Calculated properties

| Crystal | Space group | System | Theory | Remark | Result | observed |
|---|---|---|---|---|---|---|
| zinc-blende MgO | - | - | HSE06@PBE | - | calculated smallest direct gap 5.049 eV | MgO (Fm-3m): band gap = 8.0 eV (probably optical gap) |
| ordered KHg<sub>0.5</sub>Zn<sub>0.5</sub>As | No. 187 | - | DFT (PBEsol) | - | C44 12.90 GPa | - |
| ZnTe | No. 216 | - | PBE+D3(BJ) | - | mean atomic volume 28.2 Å^3/atom | volume = 28.22 Å³/atom (diffraction) |
| GeSi<sub>2</sub>C<sub>3</sub> | No. 119 | cell parameters taken from PbSi<sub>2</sub>C<sub>3</sub> | PET-OMat-S (machine-learned potential) | - | C44 148.9 GPa | - |
| ScInTe<sub>3</sub> | No. 156 | - | r2SCAN+D3(BJ) | - | effective mass of electrons 0.47 m_0 | - |
| D023 MnPd<sub>3</sub> | - | spin-unpolarized | DFT (PBE) | - | mean atomic volume 14.2 Å^3/atom | MnPd3 (I4/mmm): volume = 14.83 Å³/atom (diffraction) |
| Ba<sub>2</sub>TiRuO<sub>6</sub> | No. 123 | - | r2SCAN meta-GGA | doubtful | magnetic moment per atom 0.20 μB/atom | - |
| HfSiO4 | Cmmm | - | DFT (PBEsol) | - | static relative permittivity 21.8 | HfSiO4 (amorphous): static permittivity = 11 |
| TiTaNi<sub>2</sub>Al<sub>4</sub> | No. 25 | - | DFT (PBEsol) | - | lattice constant a 2.888 angstrom; b 4.358 angstrom; unit cell dimension c 9.057 angstrom; crystallographic density D<sub>x</sub> 6.616 g/cm3; average distance from each atom to its closest neighbor 2.545 angstrom; minimum first-shell distance around Al 2.437 angstrom | - |
| MnFeCo<sub>3</sub>Ni<sub>3</sub> | No. 115 | +2% equibiaxial strain in (001), other strain components zero | DFT (PBE) | - | calculated band gap E<sub>g</sub> 0.00 eV | - |
| Ru2GeSi | P21 | - | optB88-vdW | - | calculated smallest direct gap 0.288 eV | RuSi0.5Ge0.5 (alloy, P213): band gap = 0.2 eV (electrical transport) |
| Sc6AlN7 | C2/m | - | DFT (PBE) | - | lowest zone-center optical phonon frequency (negative if imaginary) -62.77 cm⁻¹ | - |